Calculated properties

GGA-PBEsol gives BaCaSn2O6 (barium calcium tin oxide) (Fm-3m, #225) a volume of 13.5 Å³ per atom.
optB88-vdW gives GeSiW (I4mm, #107) a lowest optical phonon at the zone centre (negative if imaginary) of 169.0 cm⁻¹.
PET-MAD-S 1.6+D3(BJ) (machine-learned potential) predicts that AlAs2Ga4Sb3 (P1, #1) has a volume of 26.0 Å³ per atom.
PET-MAD-S 1.6 (machine-learned potential) predicts that phosphorus at the carbon position (P_C) (site 1 of 6) in C3MoSi2 (P3m1, #156) (1 in every 24 substituted) has a substitution energy of -0.39 eV.
GGA-PBEsol gives a neutral vacancy on the hydrogen sublattice (V_H) in tetragonal sodium borohydride (P4_2/nmc, #137) (pure-element reservoirs, 24-atom supercell) a defect formation energy of 2.04 eV.
PBE0@PBE gives a neutral Sr-on-Ca antisite in SrCaSTe (R3m) (28-atom cell) a calculated widest gap near the Fermi level of 3.074 eV and a calculated gap between filled and empty levels of 3.074 eV.
PBE+D3(BJ) predicts that a 2D sheet of BiSbSe2Te (R-3m, #166) (1 monolayer) has a calculated band gap of 0.91 eV. In experiments on bulk BiSbSe2Te (tetradymite solid solution, R-3m), the band gap is 0.3 eV (77 K, scanning tunneling spectroscopy).
optB88-vdW predicts that Sc substituting for Mo in NbWMo2S8 (P-6m2) (1 in 8) (remark: doubtful) has a density of states within about 0.4 eV of the Fermi level of 0.325 states/eV per atom.